Calculated properties

Hg5O2F5 [C2/m]
functional: r2SCAN+rVV10
total magnetic moment per atom: 0.0 μ_B/atom

Bi2OTe2 [P4/nmm, tetragonal]
functional: HSE06+D3
total magnetic moment per atom: 0.0 μ_B/atom

calcite-type scandium orthoborate
functional: an optimally tuned hybrid
computed band-gap energy: 7.7 eV

C4Nb5Ti [C2/m, monoclinic]
functional: r2SCAN
density ρ: 7.24 g cm⁻³
formation energy ΔE_cp relative to the most competing phases: 46 meV per atom
cohesive energy per atom: 7.39 eV atom⁻¹
total density of states (TDOS) at E_F: 0.38 per eV per atom

CuHgInTe3 [Cc, monoclinic], (010)-oriented surface
functional: r2SCAN+rVV10
ionization energy: 4.8 eV

Ca8Fe3N8 [C2/m]
functional: r2SCAN
average C_abs/V of a small sphere in water (λ = 400–700 nm): 8.8 μm² per μm³

Cu2O3Ti [Cmc21, orthorhombic]
functional: Boltzmann equation in r2SCAN
coherence fraction κ_C/(κ_P + κ_C) at 300 K from r2SCAN BTE calculations: 15.31 %
ratio of κ_L in the most conductive direction to that in the least conductive at 300 K (Boltzmann transport, r²SCAN): 1.48
lattice thermal conductivity along the least conductive direction at 300 K (BTE, r2SCAN): 1.53 W/m·K
⟨Γ/ω⟩ (phonon BTE, r2SCAN, 300 K): 3.99 %
avg. lattice thermal conductivity (LTC) at 300 K with the r2SCAN meta-GGA: 2.01 W/m·K

Li4Fe(P3O9)2·4H2O [P-1]
functional: Boltzmann equation in r2SCAN+U
remark: without scattering by spins
κ_L,max/κ_L,min (r2SCAN+U, 300 K): 1.35
lattice thermal conductivity along the least conductive direction at 300 K (r2SCAN+U): 1.45 W/m·K
average lattice thermal conductivity at 300 K from the Boltzmann transport equation with r2SCAN+U: 1.72 W/m·K

AlI3Cl4 [Pmn21]
functional: r2SCAN+rVV10
formation energy per atom: -0.9 eV atom⁻¹

ordered MgSe0.2S0.8 [I4/mmm, tetragonal]
functional: strained cells' levels (r2SCAN, without spin-orbit coupling)
deformation potential constant for holes: 3.0 eV

CaO7Ti3 [Pnma, orthorhombic]
functional: r2SCAN
total magnetic moment per atom: 0.0 μ_B/atom

manganese gallium sulfide (MnGa2S4) [I-4, tetragonal]
functional: HSE06
computed min. direct gap: 3.52 eV
bandgap calculated with spin–orbit coupling (SOC): 3.51 eV
lab value: band gap 3.75 eV (single crystal, along c, spectroscopic ellipsometry), band gap 3.47 eV (single crystal, in the basal plane, spectroscopic ellipsometry)